B1 AgBr by PBE => calculated band gap 0.67 eV; vs experiment: band gap 2.68 eV (4.2 K, analysis of the indirect optical absorption edge)
MoTaW2 in P4mm, in the unit cell of TiTaW2 by PBEsol => density of states within about 0.2 eV of the Fermi level 0.432 states/eV per atom, mean Fermi velocity 7.333 10⁵ m/s, Drude plasma energy (mean over directions) 7.236 eV, Drude plasma energy (in the basal plane) 7.318 eV, Drude plasma energy (along c) 7.069 eV, resistivity times mean free path, ρλ (mean over directions) 8.503 10⁻¹⁶ Ω m²
B2 MgAu in Pm-3m, -2.4% uniaxial strain along [001] by PET-OMat-S (machine-learned potential) => volume 17.9 Å³/atom; vs experiment: unstrained MgAu (Pm-3m): volume 17.48 Å³/atom (diffraction)
MgZnTe2 in P3m1 by r2SCAN => volume 31.2 Å³/atom
Zr2TiC3 in P-3m1 by rev-vdW-DF2 => volume 12.1 Å³/atom
CaTa2O6 in P-31m by PBEsol => elastic Debye temperature 386.9 K
Ti4CN3 in P4/mmm by WC => density of states within about 0.2 eV of the Fermi level 0.383 states/eV per atom
AlBNP in P3m1, -1% uniaxial strain parallel to [1-100] by HSE06 => calculated band gap 1.90 eV